DFT results

ScInAl2O6 in P-3m1 by SevenNet-l3i5 (machine-learned potential) → elastic constant C44 118.5 GPa
CsKSe3 in Cmc21 by LDA → volume 30.4 Å³ per atom
WMo2, thin film exposing the (110) face, about 9 Å thick by PBEsol → lattice constant a 4.435 Å, lattice constant b 9.417 Å, mean distance to the nearest neighbour 2.649 Å, height between the outermost atoms 6.529 Å
HfTaSe4 in P-3m1, neutral hafnium monovacancy (V_Hf), 24-atom cell by r²SCAN+D3(BJ) → density of states within about 0.4 eV of the Fermi level 0.586 states/eV per atom
WMoSSe3 in Cm by HSE06 → computed band gap 1.27 eV
YScGaAlN4 in P2/m by HSE03 → computed band gap 1.56 eV
SrCu2As2 in I4/mmm by r2SCAN → lattice constant a 4.188 Å, lattice constant c 10.83 Å [observed: a = 4.272, c = 10.2 Å (ThCr2Si2-type tetragonal, 300 K, powder XRD)]
wurtzite CuI in P63mc, (10-10) surface, 7.4 Å film by PBE → computed band gap 1.53 eV [observed: bulk CuI (F-43m): band gap = 2.95 eV (298 K)]
WMo in Cmmm, (100) surface, 4.7 Å film by PBEsol → surface energy 4.17 J/m²
BeSnAs2 in R3m by SCAN (remark: doubtful: the gap is so narrow that the bands may be inverted) → hole mass (harmonic mean over directions) 0.078 m_e
zinc-blende iron mononitride (110), 22.1 Å film by r2SCAN (remark: doubtful) → density of states within about 0.2 eV of the Fermi level 0.559 states/eV per atom
GeSSe in P3m1, atomically thin sheet, 1 layer by HSE03 → computed band gap 0.56 eV
SC16 GaAs in Pa-3, neutral As vacancy, 32-atom cell, Ga-rich by PBE+D4 (remark: doubtful: it includes the strain energy of another functional's geometry) → defect formation energy 1.91 eV
Sn2PbS3 in P-3m1 by optB86b-vdW (remark: doubtful: it includes the strain energy of another functional's geometry) → energy of formation -0.62 eV per atom
Mg2BiSb3O12 in Cmm2 by r²SCAN+D3(BJ) → hole mass (harmonic mean over directions) 1.558 m_e, energy of mixing from MgBi2O6 and MgSb2O6 in the P42/mnm structure 4.009 meV/atom
CuSnS2 in P4mm, atomically thin sheet, 1 layer by LDA (remark: doubtful) → work function 5.53 eV
YScO3 (yttrium scandate) in R3c, (11-20) slab, 5.5 Å film by LDA → electron affinity 2.98 eV
alpha-cristobalite silicon dioxide by PBE+rVV10L → computed smallest direct gap 5.402 eV [observed: SiO2 (P42/mnm): optical gap = 8.75 eV (single crystal, 290 K, optical absorption threshold)]
WS3 (tungsten trisulphide) in P4/ncc by TPSS (remark: doubtful: it includes the strain energy of another functional's geometry) → energy of formation -0.23 eV per atom
InGaAsSb in P3m1, (11-20) surface, 4.4 Å film by PBE+D4 → electron affinity 3.64 eV
ZnSnAs2 in P3m1, neutral Sn vacancy, 36-atom cell by PBE → mean outward shift of the defect site's first shell of neighbours -0.255 Å, largest shift of a host atom 0.341 Å
Nb2AsP in Imm2, (100) surface, 6.8 Å film by WC → density of states within about 0.2 eV of the Fermi level 0.658 states/eV per atom
Mg2AlIn in P2/m by PBE → density of states within about 0.4 eV of the Fermi level 0.403 states/eV per atom
Zr2Ti2VN5 in Imm2, (010) surface, 4.4 Å film by r2SCAN (remark: doubtful: it includes the strain energy of another functional's geometry) → surface energy 1.40 J/m²